Computed values

TaWMo2N4 (P-3m1), substitutional Bi impurity at the Mo site, 1/8 substitution by DFT-r2SCAN → a-axis length 2.902 angstrom, lattice parameter c 11.64 angstrom, mean distance between the dopant and its 6 nearest neighbours 2.409 angstrom, relative change in volume per atom 4.105 %
Nb5Si3 (Fmmm), substitutional Ga impurity at the Nb site (site 1 of 3), 1/20 substitution by DFT-r2SCAN → a-axis length 9.265 angstrom, length of lattice vector b 9.273 angstrom, lattice parameter c 11.91 angstrom, mean distance between the dopant and its 4 nearest neighbours 2.540 angstrom, relative change in volume per atom -0.734 %
ZrTiAg, (101) film, about 10 Å thick by DFT-PBEsol → a-axis length 3.455 angstrom, length of lattice vector b 9.912 angstrom, mean nearest-neighbour distance 2.793 angstrom, separation of the outermost nuclei along the surface normal 8.572 angstrom
Al2C (P6_3/mmc), substitutional Zn impurity at the Al site, 1/36 substitution by DFT-r2SCAN → a-axis length 3.134 angstrom, lattice parameter c 9.289 angstrom, mean distance between the dopant and its 3 nearest neighbours 2.222 angstrom, relative change in volume per atom 0.372 %
Ta2Pt3S2Se8 (C2/m) by r2SCAN+D3(BJ) → a-axis length 22.23 angstrom, length of lattice vector b 3.584 angstrom, lattice parameter c 8.370 angstrom, D_calc 8.505 g/cc, mean nearest-neighbour distance 2.483 angstrom, cell angle beta (conventional cell) 105.9 deg
InGa4BAs6 (P-4m2), substitutional Sn impurity at the In site, 1/4 substitution by DFT-r2SCAN → a-axis length 3.953 angstrom, lattice parameter c 16.98 angstrom, mean distance between the dopant and its 4 nearest neighbours 2.606 angstrom, relative change in volume per atom 0.539 %
BaSrCa2Sb2O (I4mm) by DFT-r2SCAN → a-axis length 4.842 angstrom, lattice parameter c 17.46 angstrom, D_calc 4.579 g/cc, mean nearest-neighbour distance 2.807 angstrom, minimum nearest-neighbour distance 2.425 angstrom
VO3 (C2/m), substitutional Cl impurity at the O site (site 4 of 6), 1/24 substitution by rVV10 → a-axis length 11.68 angstrom, length of lattice vector b 3.633 angstrom, lattice parameter c 11.81 angstrom, mean distance between the dopant and its 3 nearest neighbours 2.532 angstrom, relative change in volume per atom 11.34 %
In3Al3PAs5 (Pm) by DFT-r2SCAN → a-axis length 7.164 angstrom, length of lattice vector b 4.136 angstrom, lattice parameter c 10.16 angstrom
Sr5As3 (P63/mcm), Si substituting for As, 1 in 12 by DFT-r2SCAN → a-axis length 9.044 angstrom, lattice parameter c 7.267 angstrom, mean distance between the dopant and its 7 nearest neighbours 3.246 angstrom, relative change in volume per atom 0.396 %
Ga2Te5 (I4/m), Zr substituting for Ga, 1 in 8 by DFT-r2SCAN → a-axis length 8.168 angstrom, lattice parameter c 6.941 angstrom, mean distance between the dopant and its 4 nearest neighbours 2.789 angstrom, relative change in volume per atom 0.963 %
AgCu7 (Fmmm) by DFT-r2SCAN → a-axis length 5.193 angstrom, length of lattice vector b 7.227 angstrom, lattice parameter c 10.41 angstrom
PbHfO3 (P2_1/m), substitutional Sb impurity at the Pb site, 12.5% Sb substitution by DFT-r2SCAN → a-axis length 5.363 angstrom, length of lattice vector b 3.413 angstrom, lattice parameter c 8.227 angstrom, mean distance between the dopant and its 4 nearest neighbours 2.099 angstrom, relative change in volume per atom -1.591 %
ZrTaCSn (P-3m1) by DFT-r2SCAN → a-axis length 3.322 angstrom, lattice parameter c 14.09 angstrom, D_calc 9.939 g/cc, mean nearest-neighbour distance 2.433 angstrom, minimum nearest-neighbour distance 2.208 angstrom
BaMn2Ge2 (I4/mmm) by DFT-PBEsol → a-axis length 4.025 angstrom, lattice parameter c 12.45 angstrom, D_calc 6.463 g/cc, mean nearest-neighbour distance 2.591 angstrom, minimum nearest-neighbour distance 2.395 angstrom; vs measured: a = 4.473, c = 10.98 Å (270 K, neutron powder diffraction)
α-PbO2-type TiO2, substitutional Cu impurity at the Ti site, 1/8 substitution by DFT-r2SCAN → a-axis length 4.533 angstrom, length of lattice vector b 5.493 angstrom, lattice parameter c 4.879 angstrom, mean distance between the dopant and its 6 nearest neighbours 1.945 angstrom, relative change in volume per atom -0.935 %
Mo2SSe2Te (Cm) by HSE06+D3 → a-axis length 13.62 angstrom, length of lattice vector b 3.288 angstrom, lattice parameter c 5.666 angstrom, D_calc 6.720 g/cc, mean nearest-neighbour distance 2.472 angstrom, cell angle beta (conventional cell) 97.04 deg
Pt2S3Se, two-dimensional crystal by DFT-HSE06 → a-axis length 3.564 angstrom, length of lattice vector b 12.35 angstrom, separation of the outermost nuclei along the surface normal 2.834 angstrom
L10 PdHg by DFT-r2SCAN → a-axis length 3.050 angstrom, lattice parameter c 3.801 angstrom, D_calc 14.41 g/cc, mean nearest-neighbour distance 2.875 angstrom, mean interatomic distance between palladium and its 12 nearest neighbouring atoms 2.933 angstrom; vs measured: a = 3.026, c = 3.702 Å (AuCu type), density = 14.88 g/cm³ (potarite)
Zn2STe (P3m1), substitutional Al impurity at the Zn site (site 1 of 8), 1/24 substitution by DFT-r2SCAN → a-axis length 4.083 angstrom, lattice parameter c 26.77 angstrom, mean distance between the dopant and its 4 nearest neighbours 2.609 angstrom, relative change in volume per atom 0.820 %
hcp Co (P6_3/mmc), substitutional Ge dopant, 6.25% Ge substitution by DFT-PBEsol → a-axis length 2.463 angstrom, lattice parameter c 3.994 angstrom, mean distance between the dopant and its 12 nearest neighbours 2.486 angstrom, relative change in volume per atom 1.242 %
KB3S5 (P1) by DFT-r2SCAN → a-axis length 5.478 angstrom, length of lattice vector b 6.068 angstrom, lattice parameter c 6.215 angstrom
L12 TiPd3 (Pm-3m), substitutional Sc impurity at the Ti site, 1/8 substitution by DFT-r2SCAN → a-axis length 3.901 angstrom, mean distance between the dopant and its 12 nearest neighbours 2.795 angstrom, relative change in volume per atom 0.659 %
Hf2MnCo3 (R-3m), Ru substituting for Co, 1 in 12 by DFT-r2SCAN → a-axis length 4.971 angstrom, lattice parameter c 11.95 angstrom, mean distance between the dopant and its 6 nearest neighbours 2.534 angstrom, relative change in volume per atom 1.411 %
Cd2HgS2Se (Imm2), substitutional P impurity at the Se site, 1/5 substitution by DFT-r2SCAN → a-axis length 4.176 angstrom, length of lattice vector b 4.213 angstrom, lattice parameter c 18.04 angstrom, mean distance between the dopant and its 4 nearest neighbours 2.485 angstrom, relative change in volume per atom -0.960 %
Mn3SnC (Pm-3m), substitutional Ge impurity at the C site, 1/8 substitution by DFT-r2SCAN → a-axis length 4.218 angstrom, mean distance between the dopant and its 6 nearest neighbours 2.316 angstrom, relative change in volume per atom 5.342 %
La3GaO6 (Cmc2_1) by DFT-HSE06 → a-axis length 9.391 angstrom, length of lattice vector b 11.81 angstrom, lattice parameter c 5.670 angstrom
GaAl2N3 (C2/m) by DFT-HSE06 → a-axis length 12.61 angstrom, length of lattice vector b 2.894 angstrom, lattice parameter c 5.794 angstrom, D_calc 5.347 g/cc, mean nearest-neighbour distance 2.025 angstrom, cell angle beta (conventional cell) 103.3 deg
HfCo4Ga3 (P4/mmm), substitutional W impurity at the Hf site, 1/4 substitution by DFT-r2SCAN → a-axis length 4.135 angstrom, lattice parameter c 5.815 angstrom, mean distance between the dopant and its 14 nearest neighbours 2.683 angstrom, relative change in volume per atom 0.444 %
Ta4VMoC4 (P-1) by DFT-r2SCAN → a-axis length 3.101 angstrom, length of lattice vector b 5.378 angstrom, lattice parameter c 7.511 angstrom
Sc3InC (R-3m), substitutional Al impurity at the In site, 1/7 substitution by DFT-r2SCAN → a-axis length 6.416 angstrom, lattice parameter c 7.859 angstrom, mean distance between the dopant and its 12 nearest neighbours 3.192 angstrom, relative change in volume per atom -0.376 %
WMn2Si (Fm-3m), substitutional Mo impurity at the W site, 1/8 substitution by DFT-r2SCAN → a-axis length 5.748 angstrom, mean distance between the dopant and its 8 nearest neighbours 2.489 angstrom, relative change in volume per atom -0.049 %